* NbRhAu in I4mm, (110) surface, 9.5 Å film: LDA (remark: doubtful: it includes the strain energy of another functional's geometry) surface energy σ 1.88 J/m2
* trigonal Sn4PtS9Se in P3m1, neutral Sn vacancy (site 3 of 4), 45 atoms per supercell, pure elements as reference: optPBE-vdW (remark: doubtful: it includes the strain energy of another functional's geometry) formation energy 2.95 eV
* rhombohedral GaAlP2 in R-3m: r²SCAN atomic volume 20.8 Å3/atom
* rhombohedral RbKPb2I6 in R3, Te atom occupying an I lattice site (site 1 of 2), 1/18 substitution: PBEsol+D3(BJ) (remark: doubtful: it includes the strain energy of another functional's geometry) substitution energy 2.74 eV
* monoclinic Cr2Ta2C3 in C2/m: GGA-PBEsol atomic volume 10.7 Å3/atom
* V4Co3Os in Im-3m: LDA polycrystalline transverse sound velocity 2.646 km/s, Debye temperature derived from elastic moduli 390.2 K
* hexagonal W3Se2Te4 in P-6m2, neutral Te vacancy (site 1 of 2), 36 atoms per supercell, pure elements as reference: r²SCAN (remark: doubtful: it includes the strain energy of another functional's geometry) formation energy 2.24 eV
* hexagonal BaMn3As3(0001) slab in P63/m, d_slab = 10.2 Å: GGA-PBEsol surface energy σ 1.09 J/m2
* monoclinic NiAg2Cu5 in Cm: HSE calculated E_gap 0.00 eV
* Zn2CuAl2Te6 in P1: GGA-PBEsol atomic volume 28.5 Å3/atom
* hexagonal NbCo in P63/mmc, neutral Nb vacancy (16-fold site), calculated in a cell of 36 atoms: MS1 electronic DOS in a window of about ±0.4 eV centered on the Fermi energy 1.071 states/eV per atom
* Mn3InGaAl in Pm: r²SCAN ρ 6.738 g/cm³, average nearest-neighbor distance 2.719 angstrom, average distance from Ga to its 12 nearest neighbors 2.786 angstrom, average distance from In to its 12 nearest neighbors 2.829 angstrom
* monoclinic TaPtS2Se2 in Cm, 2D sheet, 3 layers thick: r²SCAN+D3(BJ) average nearest-neighbor distance 2.438 angstrom, vertical distance between the top and bottom atoms 15.07 angstrom, average interlayer spacing 5.931 angstrom
* rhombohedral LiSn3BiTe5(11-20) slab in R3m, d_slab = 4.4 Å: HSE CBM depth below vacuum 3.50 eV
* B20 NiSi in P213: PET-OMat-S (machine-learned potential) atomic volume 11.4 Å3/atom; vs lab value: NiSi (Pnma): volume 12.15 Å³/atom (diffraction)
* TiAl3N4 in I4/mmm, (100) surface, 10.3 Å film: TM electronic DOS in a window of about ±0.2 eV centered on the Fermi energy 0.330 states/eV per atom
* TiFeCoGa in F-43m, (110) surface, 8.1 Å film: GGA-PBEsol surface energy σ 2.59 J/m2
* rhombohedral IrRh4(10-11) slab in R-3m, d_slab = 6.9 Å: r²SCAN surface energy σ 2.69 J/m2
* ZnTiO3 in Cmc21: WC calculated E_gap 2.50 eV; vs lab value: ZnTiO3 (R-3): band gap 3.1 eV
* rhombohedral HgIn4P4S(11-20) slab in R3m, d_slab = 8.3 Å: r²SCAN calculated E_gap 1.72 eV
* orthorhombic KNaAu2Se2 in Amm2, neutral Au on the K site, 24 atoms per supercell, pure elements as reference: BLYP (remark: doubtful: it includes the strain energy of another functional's geometry) formation energy 1.99 eV
* Y2Ni2Sn in Immm: LDA (remark: doubtful: it includes the strain energy of another functional's geometry) E_f -0.62 eV/atom
* tetragonal CrPt2Al in P4/mmm, neutral Al on the Cr site, 32 atoms per supercell, pure elements as reference: MS1 (remark: doubtful: it includes the strain energy of another functional's geometry) formation energy -1.47 eV
* orthorhombic Rh3Ni in Fmmm: r²SCAN+rVV10 electronic DOS in a window of about ±0.4 eV centered on the Fermi energy 1.201 states/eV per atom, spin polarisation near the Fermi level -15.61 %, max. atomic spin moment m_s 0.918 μ_B